Computed values

Measurements on CdS (F-43m) find a volume of 24.81 Å³/atom (diffraction). Within r2SCANh, zinc-blende cadmium(II) sulfide (space group F-43m, No. 216) is found to have an average volume per atom of 25 Å^3/atom.
In experiments on Sr2Nb2O7 (Cmc21), the volume is 13.58 Å³/atom (diffraction). Sr2Nb2O7 (space group Cmc21) was studied in B3LYP, where its average volume per atom equals 14 Å^3/atom.
As measured, NdVO4 (I41/amd) has a volume of 14.39 Å³/atom (diffraction). NdVO4 (space group I41/amd) was studied in PBE+U, where its average volume per atom equals 15 Å^3/atom.
Experimentally, FeWO4 (P2/c) has a volume of 11.26 Å³/atom (diffraction). Within rVV10, ferberite (FeWO4) (space group P2/c) is found to have an average volume per atom of 11 Å^3/atom.
When NbPt3 (P21/m) is measured, the volume is 15.35 Å³/atom (diffraction). β-NbPt3 was studied in PET-MAD (a learned potential that was trained on r2SCAN), at its own relaxed structure and not DFT's, where its average volume per atom equals 16 Å^3/atom.
In the lab, ReB2 (P63/mmc) shows a volume of 9.08 Å³/atom (diffraction). hexagonal rhenium diboride was studied in PET-OMat (a learned potential that was trained on PBE), at its own relaxed structure and not DFT's, where its average volume per atom equals 9 Å^3/atom.
Measurements on Bi2S3 (Pnma) find a volume of 25.35 Å³/atom (diffraction). Within PBEsol, bismuthinite (bismuth trisulfide) (space group Pnma, No. 62) is found to have an average volume per atom of 24 Å^3/atom.
When Rb2In2(Te4O10)(TeO3)2 (P-1) is measured, the volume is 17.27 Å³/atom (298 K, diffraction). Rb2In2(Te4O10)(TeO3)2 (space group P-1) was studied in optB86b-vdW, where its average volume per atom equals 17 Å^3/atom.
When TiPd (Pm-3m) is measured, the volume is 16.08 Å³/atom (diffraction). B19 TiPd (space group Pmma) was studied in r²SCAN, where its average volume per atom equals 16 Å^3/atom.
sigma-Ta2Al (space group P4_2/mnm, No. 136) was studied in r²SCAN, where its average volume per atom equals 17 Å^3/atom.
In the lab, Cu3SbSe4 (I-42m) shows a volume of 22.59 Å³/atom (diffraction). famatinite-type Cu3SbSe4 was studied in optB86b-vdW, where its average volume per atom equals 23 Å^3/atom.
Within PBE, Mo5Ge3 (space group P6_3/mcm, No. 193) is found to have an average volume per atom of 15 Å^3/atom.